{"formula": "ordered In₀.₅Al₀.₅As₀.₅Sb₀.₅", "sg": "P3m1", "xc": "r2SCAN+D4", "remark": "without LO-TO splitting", "maximum zone-center phonon frequency (no LO-TO splitting) [cm-1]": 349}
{"formula": "In2GaAlO6", "sg": "Cm", "case": "+1% biaxial strain in the (100) plane", "xc": "DFT-PBE", "electron band mass [m_e]": 0.22}
{"formula": "pyrochlore Cd₂Sb₂O₇", "xc": "DFT-PBE", "remark": "doubtful: it includes the strain energy of another functional's geometry", "E_form [eV per atom]": -1.3}
{"formula": "In2AlN3", "sg": "P-3m1", "xc": "DFT-PBE", "remark": "doubtful", "static dielectric constant": 39}
{"formula": "Al₂B₄N₃As₃", "sg": "P3m1", "case": "on the lattice of Al2B4N3P3", "xc": "rev-vdW-DF2", "calculated bandgap energy [eV]": 0.0}
{"formula": "ordered Zr₀.₅Ti₀.₅WSi₂", "sg": "Pm", "xc": "DFT-PBE", "D(E) averaged from about 0.2 eV below to about 0.2 eV above EF [states/eV per atom]": 0.645}
{"formula": "tetragonal WO₃", "sg": "P4/nmm", "xc": "PET-OMAD-S (machine-learned potential)", "VRH shear modulus G [GPa]": 94.73, "isotropic Young's modulus in the Voigt–Reuss–Hill (VRH) scheme [GPa]": 240.3, "ΔE relative to Pm3̄m [meV per atom]": -16.83}
{"formula": "rock-salt InSb", "expt.": "InSb (F-43m): volume = 33.85 Å³/atom (diffraction)", "xc": "PW91", "cell volume per atom [Å³ per atom]": 29}
{"formula": "hexagonal diamond Sn", "case": "-3% biaxial strain in the (11-20) plane", "xc": "PET-OMat-S (machine-learned potential)", "wavenumber of the lowest-lying optical phonon at the Brillouin zone centre (negative if imaginary) [cm-1]": 25.79}
{"formula": "ordered Sc₀.₅Al₀.₅N", "sg": "P3m1", "case": "at 12 GPa", "xc": "DFT-PBE", "wavenumber of the lowest-lying optical phonon at the Brillouin zone centre (negative if imaginary) [cm-1]": 212.5, "average high-frequency dielectric constant": 5.857}
{"formula": "CdZrNi₂In", "sg": "Cmmm", "xc": "DFT-PBEsol", "D(E) averaged from about 0.2 eV below to about 0.2 eV above EF [states/eV per atom]": 0.600}
{"formula": "CuAu-I ordered In₀.₅Ga₀.₅As", "sg": "P4̄m2", "xc": "PET-OMAD-S (machine-learned potential)", "wavenumber of the lowest-lying optical phonon at the Brillouin zone centre (negative if imaginary) [cm-1]": 53.70}
{"formula": "Cd₃S₂Se", "sg": "P2/m", "case": "-2.4% biaxial strain in the (001) plane", "xc": "DFT-PBEsol", "cell volume per atom [Å³ per atom]": 20}
{"formula": "Si2CGe", "sg": "R3m", "case": "+3% uniaxial strain along [0001]", "xc": "PET-OMat-S (machine-learned potential)", "E(ε) − E(0) [meV per atom]": 6.609, "tension-positive uniaxial stress [GPa]": 4.401}
{"formula": "IrAl", "sg": "P3m1", "case": "-1% biaxial strain in the (0001) plane", "xc": "MACE-MPA-0 (machine-learned potential)", "E(ε) − E(0) [meV per atom]": 3.073, "average in-plane stress (σxx + σyy)/2 (tensile > 0) [GPa]": -3.470}
{"formula": "tetragonal CsPb2Cl5", "sg": "I4/mcm", "expt.": "volume = 30.19 Å³/atom (223 K, diffraction)", "xc": "SevenNet-0+D3(BJ) (machine-learned potential)", "cell volume per atom [Å³ per atom]": 31}
{"formula": "PbTiO₂Se", "sg": "P4/mmm", "xc": "SevenNet-l3i5 (machine-learned potential)", "E_form [eV per atom]": -1.6}
{"formula": "MnBr₂", "case": "2D sheet, +1% biaxial strain in its plane", "xc": "DFT-PBE", "highest spin magnetic moment among all atomic sites [μB]": 4.447, "E(ε) − E(0) [meV per atom]": 1.097, "avg. in-plane σ2D (tension > 0) [N/m]": 0.394}
{"formula": "δ′-NbN", "xc": "LDA (VWN)", "D(E) averaged from about 0.2 eV below to about 0.2 eV above EF [states/eV per atom]": 0.202, "mean magnitude of the group velocity on the Fermi surface [10⁵ m/s]": 4.743}
{"formula": "B2 LuAu", "sg": "Pm3̄m", "xc": "DFT-r2SCAN", "D(E) averaged from about 0.2 eV below to about 0.2 eV above EF [states/eV per atom]": 0.463, "mean magnitude of the group velocity on the Fermi surface [10⁵ m/s]": 7.726}
{"formula": "CaI2", "case": "sheet, on the lattice of PbI2", "xc": "HSE06@PBE", "electron affinity χ [eV]": 2.1}
{"formula": "Ru₃MnO₈", "sg": "C2/m", "case": "+3% biaxial strain in the (001) plane", "xc": "DFT-PBE", "D(E) averaged from about 0.4 eV below to about 0.4 eV above EF [states/eV per atom]": 0.595, "spin polarisation in the vicinity of the Fermi level [%]": 3.40, "highest spin magnetic moment among all atomic sites [μB]": 2.354, "E(ε) − E(0) [meV per atom]": 16.02, "average in-plane stress (σxx + σyy)/2 (tensile > 0) [GPa]": 8.374}
{"formula": "rutile SnO2", "sg": "P42/mnm", "case": "started as Imma", "expt.": "band gap = 3.6 eV (bulk)", "xc": "DFT-r2SCAN", "calculated bandgap energy [eV]": 1.8}
{"formula": "CrTaTe₄", "sg": "P2/m", "case": "-2% uniaxial strain along [010]", "xc": "rev-vdW-DF2", "net spin moment [Bohr magnetons per atom]": 0.4}